DFT results

* Zr12HfMg3 (space group P4/mmm, #123): r2SCAN meta-GGA unit-cell parameter a 4.500 Å, cell length c 17.93 Å
* Cu2SiTe3 (space group Cc, #9), (010) slab, 18.7 Å film: mBEEF (remark: doubtful: it includes the strain energy of another functional's geometry) surface energy γ 0.42 J m⁻²
* Zn2MgO3 (space group P-3m1, #164), (11-20) slab, 4.5 Å film: HISS IP 5.70 eV
* AlB4N5 (space group I-4, #82), Pb_Al defect, 1 in 4: r2SCAN meta-GGA unit-cell parameter a 6.017 Å, cell length c 3.858 Å, ⟨dNN⟩ (dopant site, 4-fold coordination) 2.099 Å, relative variation of the volume per atom 4.194 %
* YCuSe2 (space group P3m1), (11-20) surface, 4.0 Å film: DFT (PBEsol) electron affinity 3.25 eV
* La2YScO6 (space group R3), Ba substituting for La (site 2 of 2), 1 in 6: HSE06 hybrid DFT computed maximum gap around the Fermi energy 4.707 eV, computed energy separation between the highest filled and lowest empty states 0.000 eV, total magnetization of the cell 1 μ_B, largest on-site spin moment 0.243 μ_B
* Ni2Pt3Fe (space group Cmmm, #65), Ni_Fe^0 defect, 36-atom cell, from the pure elements: r²SCAN+rVV10 (remark: doubtful: it includes the strain energy of another functional's geometry) ΔEf 0.40 eV
* InMnTi2 (space group P4/mmm, #123): HSE06 hybrid DFT (remark: doubtful: it includes the strain energy of another functional's geometry) enthalpy of formation 0.08 eV per atom
* In2Ag9Sr3 (space group C2/m, #12), La_Sr defect (18-fold site), 1 in 6: HSE06 hybrid DFT ΔE_sub 0.02 eV
* Cu3Co (space group P-6m2, #187), (11-20) slab, 7.5 Å film: HSE06 hybrid DFT density of electronic states g(E) within roughly 0.2 eV on either side of the Fermi level 0.272 states/eV per atom, largest on-site spin moment 2.146 μ_B
* MoGeSi (space group P4/nmm, #129), Ge_Si^0 defect, 24-atom cell, from the pure elements: MACE-MPA-0 (machine-learned potential) ΔEf 0.68 eV
* Sr2GeO4 (space group I4/mmm, #139), H_i^0 defect, 35-atom cell: DFT (PBEsol) computed maximum gap around the Fermi energy 2.571 eV, computed energy separation between the highest filled and lowest empty states 0.000 eV
* CuNi (space group Pnma, #62), (100) slab, 3.5 Å film: r2SCAN meta-GGA (remark: doubtful) surface energy γ 2.06 J m⁻²
* zinc-blende SiC, Mn_Si defect, 1 in 16: DFT (PBEsol) ΔE_sub 3.17 eV
* Al4AgNi3 (space group R3m, #160), (11-20) slab, 6.8 Å film: DFT (PBEsol) surface energy γ 1.35 J m⁻²
* Sc5Si2Bi (space group Fmmm, #69): MS-PBEl density of electronic states g(E) within roughly 0.4 eV on either side of the Fermi level 1.063 states/eV per atom
* Mn2Ga2S5 (space group P-3m1), neutral S vacancy (6-fold site), 36-atom cell: r²SCAN+rVV10 (remark: not the ground state; doubtful: the moment doesn't fit the electron count, so bands are partly filled on this k-mesh) total magnetization of the cell 38.58 μ_B, largest on-site spin moment 4.436 μ_B
* NbTa2ZrN4 (space group P-6m2, #187): SevenNet-l3i5 (machine-learned potential) C44 152.7 GPa, Poisson's ratio (Voigt–Reuss–Hill average) 0.303, polycrystalline longitudinal elastic wave velocity vl 6.890 km s⁻¹, vt (polycrystal) 3.664 km s⁻¹, Debye temperature ΘD from the average sound velocity 546.5 K
* Cd4HgZnTe6 (space group R3), neutral Te-on-Cd antisite (site 1 of 2), 24-atom cell: HSE06 hybrid DFT computed maximum gap around the Fermi energy 0.953 eV, computed energy separation between the highest filled and lowest empty states 0.953 eV
* Au2La3Si4 (space group C2/m, #12), (010) slab, 6.4 Å film: r2SCAN meta-GGA average nearest-neighbor distance 2.627 Å, distance between the top and bottom atomic planes of the slab 4.328 Å, closest atom–atom distance 2.307 Å
* Hg3SeTe2 (space group Imm2, #44), (010) slab, 20.3 Å film: HSE06 hybrid DFT computed VBM–CBM gap 0.46 eV
* Co3MoTi4 (space group P4/mmm, #123): EAM (force field) (remark: without LO-TO splitting) highest-frequency Γ mode without LO–TO splitting 268 cm^-1
* Co (space group P6/mmm), (10-11) surface, 9.8 Å film: TM WF 4.98 eV; vs measured: Co (P63/mmc): work function = 5 eV (UPS)
* GeSi5C6 (space group Cm, #8), Al_Si defect (site 4 of 5), 4% Al: rVV10 density of electronic states g(E) within roughly 0.4 eV on either side of the Fermi level 0.077 states/eV per atom
* stannite ZnCu2GeSe4 (space group I-42m, #121), Ir_Ge defect, 1 in 4: BLYP computed energy separation between the highest filled and lowest empty states 0.000 eV
* ZnCd4Se3S2 (space group C2, #5): B1WC computed VBM–CBM gap 1.66 eV
* ZrTaV2Ge2 (space group P4mm), neutral Zr interstitial, 24-atom cell: HSE03 density of electronic states g(E) within roughly 0.4 eV on either side of the Fermi level 0.440 states/eV per atom
* AlGa3P2Sb2 (space group Pm, #6): DFT-LDA computed energy separation between the highest filled and lowest empty states 0.139 eV
* Ga4NP2As (space group P3m1, #156), (11-20) slab, 3.7 Å film: HSE06 hybrid DFT computed VBM–CBM gap 3.14 eV
* Pd5LaCaP2 (space group P4/mmm, #123), Ba_Ca defect, 1 in 4: vdW-DF2 density of electronic states g(E) within roughly 0.4 eV on either side of the Fermi level 0.287 states/eV per atom
* CsPSSe2 (space group Immm, #71), (110) slab, 17.0 Å film: HSE06 hybrid DFT average nearest-neighbor distance 2.461 Å, distance between the top and bottom atomic planes of the slab 14.59 Å, closest atom–atom distance 2.125 Å
* NpAsS (space group P4/nmm, #129), (100) slab, 7.6 Å film: PBEsol+D3(BJ) density of electronic states g(E) within roughly 0.2 eV on either side of the Fermi level 2.003 states/eV per atom, spin polarization P close to the Fermi level 88.38 %, largest on-site spin moment 3.360 μ_B